First-principles data

We ran PBE0@PBE on YLaO3 in P3m1, trigonal and found that its calculated Eg (direct) is 6.985 eV.
We ran GGA-PBEsol on ordered Na0.5Li0.5TaO3 in R32, rhombohedral and found that its heat of formation is -2.7 eV per atom.
When TaZrTe4 in P2/m is calculated with r2SCAN+rVV10, the electronic density of states near the Fermi level (within about 0.2 eV) is 0.498 states/eV per atom.
When SnZnO2 in P4mm, tetragonal is calculated with MACE-MPA-0+D3(BJ) (machine-learned potential) (remark: doubtful: it relaxed to a cell whose proportions differ from the given one's by over 8%), the cell volume per atom is 17 Å3/atom.
When InAgSe2 in P4/nmm, tetragonal (-3% equibiaxial strain in (001)) is calculated with GGA-PBEsol, the lattice parameter a is 3.796 Å, the length of lattice vector c is 12.38 Å, the mass per unit volume is 7.088 g/cm³, the average nearest-neighbor distance ⟨dNN⟩ is 2.706 Å, the minimum first-shell coordination distance d_min of In is 2.690 Å and the distance from In to its farthest first-shell neighbor is 3.344 Å. Measurements on unstrained InAgSe2 (chalcopyrite, I-42d) find a density of 5.8 g/cm³.
We ran r²SCAN on AlNiRhFe in Pmmm, orthorhombic (keeping the FeRhPtAl lattice) and found that its electronic density of states near the Fermi level (within about 0.2 eV) is 0.701 states/eV per atom, its mean magnitude of the group velocity on the Fermi surface is 3.056 10⁵ m/s, its spin polarization P close to the Fermi level is -59.49 % and its highest spin moment of any atom is 3.255 μB.
When ordered Hf0.5Ti0.5O2 in Pmmm, orthorhombic (-1.2% axial strain in the [100] direction) is calculated with GGA-PBEsol, the cell volume per atom is 11 Å3/atom.
We ran GGA-PBEsol on a 2D slab of ordered HfSnTe0.5S1.5Se2 (in-plane εxx = εyy = -2%) and found that its workfunction is 5.8 eV.
When ordered KCl0.5Br0.5 in R-3m, rhombohedral (-1.5% axial strain in the [11-20] direction) is calculated with vdW-DF-cx (remark: without LO-TO splitting), the highest phonon wavenumber at q = 0 (without LO–TO splitting) is 152 1/cm.
When ordered In0.5Ga0.5Se in P3m1, trigonal (-3% axial strain in the [11-20] direction) is calculated with HSE06@PBE, the calculated Eg (direct) is 1.186 eV.
We ran PET-OMat-S (machine-learned potential) on VSi4C4Sn in P3m1, trigonal and found that its lowest q = 0 optical phonon frequency ν_opt (minus sign if imaginary) is -43.39 1/cm.
We ran WC on Ag in Fm-3m and found that its electronic density of states near the Fermi level (within about 0.2 eV) is 0.276 states/eV per atom and its mean magnitude of the group velocity on the Fermi surface is 13.89 10⁵ m/s.
When AuNaCs2Cl6 in I4/mmm, tetragonal (at 3 GPa) is calculated with GGA-PBE, the cell volume per atom is 28 Å3/atom.
When rutile HfO2 is calculated with GGA-PBEsol, the lattice parameter a is 4.811 Å, the length of lattice vector c is 3.198 Å, the mass per unit volume is 9.444 g/cm³ and the average nearest-neighbor distance ⟨dNN⟩ is 2.076 Å. Experiment gives HfO2 (phase not stated) a density of 10.108 g/cm³ (X-ray diffraction).
We ran GGA-PBE on MoVGe4 in P21/m, monoclinic (-2% axial strain in the [100] direction) and found that its cell volume per atom is 16 Å3/atom.
When α-MnTe in P63/mmc is calculated with GGA-PBE (remark: doubtful), the electronic density of states near the Fermi level (within about 0.2 eV) is 0.167 states/eV per atom.
When FeKS2 in C2/c, monoclinic is calculated with GGA-PBEsol, the heat of formation is -0.9 eV per atom.
We ran GGA-PBEsol on Ta2Li16As8O in R-3, rhombohedral and found that its calculated Eg (direct) is 1.776 eV.
When a sheet of As4Se4BrClI2 (+1.5% uniaxial strain along a shortest lattice vector) is calculated with GGA-PBEsol, the directional harmonic mean hole mass ⟨1/mh*⟩⁻¹ is 1.085 mₑ, the energy difference ΔE with respect to the unstrained lattice is 1.096 meV per atom and the in-plane uniaxial stress (+ tensile, − compressive) is 0.811 N/m.
We ran r²SCAN on SnCdGe2O7 in C2, monoclinic (+1% axial strain in the [100] direction) and found that its cell volume per atom is 13 Å3/atom.
We ran r2SCAN+D4 on ordered Zn0.5Hg0.5S in P-4m2, tetragonal (keeping the CdHgS2 lattice) and found that its conduction-band effective mass is 0.08 mₑ.
We ran PW91 on a 2D slab of VSe2 (keeping the TaSe2 lattice) and found that its total magnetic moment per atom is 0.3 μB per atom.
When ordered AlIn0.5Ga0.5O3 in P-6m2, hexagonal (at 6 GPa) is calculated with HSE06@PBE, the calculated Eg (direct) is 3.892 eV.
We ran PET-OMAD-S (machine-learned potential) on rock-salt SnSe and found that its cell volume per atom is 26 Å3/atom. In experiments on SnSe (Fm-3m), the volume is 27.27 Å³/atom (diffraction).